r²SCAN+U run on potassium ferrite [No. 61] finished: formation energy per atom = -1.80 eV/atom; vs lab value: formation enthalpy = -691 kJ/mol, or -1.79 eV/atom (298 K, thermochemical tables)
r²SCAN+rVV10 run on YBiHfO5 [No. 61] finished: crystal density = 8.12 g/cm3, ΔE vs. competing phases = 5 meV per atom, cohesive energy = 6.60 eV/atom